Calculated properties

orthorhombic Ca4SSe3 (Cmmm)
functional: r2SCAN
remark: without LO-TO splitting
top optical phonon: 268 cm-1

L10 VIr (P4/mmm), +5.4% shear, axes [110] and [001]
functional: MACE-MPA-0 (machine-learned potential)
energy relative to the unstrained cell: 14.11 meV/atom
shear stress: 6.087 GPa

wurtzite CdS (P63mc), -2% uniaxial strain along [11-20]
functional: r2SCAN
energy relative to the unstrained cell: 1.693 meV/atom
uniaxial stress, positive in tension: -0.978 GPa

triclinic In2TeS5 (P1)
functional: r2SCAN
remark: doubtful
hole mass (harmonic mean over directions): 3.006 m_e

hexagonal MoPd3 (P6_3/mmc)
functional: PET-OMat-S (machine-learned potential)
lowest optical phonon at the zone centre (negative if imaginary): 83.20 cm⁻¹

monoclinic Ba6S5 (C2/m)
functional: PBEsol
lowest optical phonon at the zone centre (negative if imaginary): 66.64 cm⁻¹

MgZnO2 (P4/nmm), -1.5% uniaxial strain along [100]
functional: revM11
calculated smallest direct gap: 10.80 eV
lab value: MgZnO2 (alloy, P63mc): band gap 4.5 eV (film)

Zn2SnGeN4 (I-4), -1% uniaxial strain along [001]
functional: r2SCAN
remark: without LO-TO splitting
top optical phonon: 721 cm-1

trigonal MgZn2SSe2 (P3m1), fixed MgCd2SSe2 cell
functional: HSE06
calculated band gap: 1.51 eV

tetragonal CsLi2F3 (I4/mmm)
functional: r2SCAN
energy of formation: -3.01 eV/atom

hexagonal RbLuS2 (P6_3/mmc), fixed RbScS2 cell
functional: r2SCAN
mean distance to the nearest neighbour: 2.802 Å
mean distance from the Lu site to its 6 nearest neighbours: 2.665 Å

Ca3Ag2 (Immm)
functional: HSE06
remark: without LO-TO splitting
top optical phonon: 179 cm-1

tetragonal CuAgHgSiTe4 (I-4)
functional: PBEsol
energy of formation: -0.07 eV/atom

orthorhombic Co2MnNiB2 (Fmm2)
functional: r2SCAN+rVV10
density of states within about 0.4 eV of the Fermi level: 0.365 states/eV per atom
spin polarisation near the Fermi level: -31.33 %
largest spin moment on one atom: 3.164 μB
energy of mixing from CoNiB and CoMnB in the Fmmm structure: -81.75 meV/atom

monoclinic WAlO4 (C2/m), +4.5% shear, axes [100] and [010]
functional: HSE06
calculated smallest direct gap: 2.395 eV
energy relative to the unstrained cell: 9.716 meV/atom
shear stress: 6.970 GPa

cubic CrFe4Pd (F-43m)
functional: r2SCAN+rVV10
energy of formation: 0.25 eV/atom

tetragonal NbVAu2 (P4/mmm)
functional: PBEsol
elastic Debye temperature: 291.8 K

tetragonal mercury telluride (P4_2/mnm), +1.5% (001) biaxial strain
functional: LDA
volume: 36.0 Å³/atom
lab value: unstrained HgTe (F-43m): volume 33.70 Å³/atom (diffraction)

orthorhombic Cu2In (Cmcm), +1.5% (001) biaxial strain
functional: PBEsol+D3(BJ)
density of states within about 0.2 eV of the Fermi level: 0.272 states/eV per atom
energy relative to the unstrained cell: 2.474 meV/atom
mean in-plane stress, positive in tension: 1.840 GPa

CaInGaTe2S2 (P1)
functional: PBEsol
volume: 28.6 Å³/atom

3C-silicon carbide, +1.5% (110) biaxial strain
functional: PBEsol
calculated smallest direct gap: 4.230 eV
lab value: unstrained SiC (cubic, F-43m): smallest direct gap 6.0 eV (300 K)

monoclinic Na2BiInTe4 (P2/m)
functional: HSE06
calculated smallest direct gap: 1.019 eV
hole mass (harmonic mean over directions): 0.561 m_e

orthorhombic CdHg2ZnS4 (Amm2)
functional: PBEsol
shear modulus (Hill average): 19.33 GPa
Young's modulus (Hill average): 52.68 GPa
highest zone-centre vibration of the computed cell: 305.5 cm⁻¹
Poisson's ratio (Hill average): 0.362
longitudinal speed of sound in a polycrystal: 3.789 km/s
transverse speed of sound in a polycrystal: 1.760 km/s

orthorhombic NiSc (Cmcm)
functional: SevenNet-l3i5 (machine-learned potential)
bulk modulus: 79 GPa

rhombohedral Ge3Te4 (R-3m)
functional: N12
remark: doubtful
density of states within about 0.2 eV of the Fermi level: 0.553 states/eV per atom

monoclinic K2CaIBr3 (Cm), uniaxially strained by +3% along [010], zero transverse strain
functional: HSE06
calculated band gap: 4.62 eV

Ga3AlAsSb3 (P3m1), -2% uniaxial strain along [11-20]
functional: PBEsol
remark: without LO-TO splitting
top optical phonon: 328 cm-1

tetragonal Ga2ZnGeN4 (I-4)
functional: AM05
volume: 11.4 Å³/atom

tetragonal MgPd5As (P4/mmm)
functional: MACE-MPA-0 (machine-learned potential)
lowest optical phonon at the zone centre (negative if imaginary): 82.57 cm⁻¹

Cs2Au2Se3S (Amm2)
functional: PET-OMat-S (machine-learned potential)
shear modulus (Hill average): 8.09 GPa
Young's modulus (Hill average): 21.12 GPa
Poisson's ratio (Hill average): 0.305
longitudinal speed of sound in a polycrystal: 2.235 km/s
transverse speed of sound in a polycrystal: 1.183 km/s
elastic Debye temperature: 122.3 K

rhombohedral Y3AlSb4 (R3m)
functional: MS-PBEl
energy of formation: -0.48 eV/atom

orthorhombic Pt3Ge2 (Cmcm)
functional: HISS
calculated band gap: 0.00 eV